Calculated properties

HSE06@PBE gives the rutile HfO2 (001) surface (space group P42/mnm, no. 136) (film thickness 6.4 Å) an E_vac − E_VBM of 7.7 eV.
DFT-PBE predicts that an ultrathin sheet of 3R-MoS2 (space group R3m, no. 160) (1-layer-thick film) has an E_vac − E_VBM of 5.9 eV. When MoS2 (2H monolayer, P63/mmc) is measured, the ionisation energy is 6.02 eV (monolayer, UPS).